Rb3TaTe4 (I-43m), +1.2% biaxial strain in the (001) plane by MS1 -> average volume per atom 46.2 Å³/atom
PbH4 (I-43m) by SCAN+rVV10 -> average volume per atom 17.0 Å³/atom
lanthanum antimonide (P63/mmc) by BEEF-vdW -> average volume per atom 36.9 Å³/atom; vs experiment: LaSb (Fm-3m): volume 34.17 Å³/atom (diffraction)
Mg2MoO4 (C2/c) by DFT-PBEsol -> average volume per atom 15.9 Å³/atom
IrCo2PdGa4 (C2) by SevenNet-0 (machine-learned potential) -> average volume per atom 13.5 Å³/atom
Al3B3N5As (Cm) by r²SCAN+D3(BJ) -> average volume per atom 12.4 Å³/atom
Al2NP (R3m), P = 6 GPa by LC-ωPBE -> average volume per atom 14.0 Å³/atom
Ba3Sr5Mg (Imm2), biaxially strained by -0.75% in the (010) plane by PET-OMat-S (machine-learned potential) -> average volume per atom 52.4 Å³/atom
Y6Sc2O (Fm-3m) by DFT-r2SCAN -> average volume per atom 27.2 Å³/atom
Pb2Ge3HgTe6 (C2/m) by DFT-r2SCAN -> average volume per atom 29.7 Å³/atom
antifluorite magnesium stannide by DFT-r2SCAN -> average volume per atom 25.6 Å³/atom; vs experiment: volume 25.80 Å³/atom (diffraction)
CdSnBi2 (Fm-3m) by MS-PBEl -> average volume per atom 28.1 Å³/atom
Cu2CdSiSe4 (Pmn21) by MACE-MPA-0+D3(BJ) (machine-learned potential) -> average volume per atom 22.2 Å³/atom
CaFe2Si2 (I4/mmm) by DFT (LDA) (remark: doubtful) -> average volume per atom 14.4 Å³/atom
Mg5Pt6Al (Immm) by DFT-PBEsol -> average volume per atom 15.1 Å³/atom
alpha-tantalum hemicarbide (P-3m1) by DFT-PBEsol -> average volume per atom 13.6 Å³/atom; vs experiment: volume 13.77 Å³/atom (293 K, diffraction)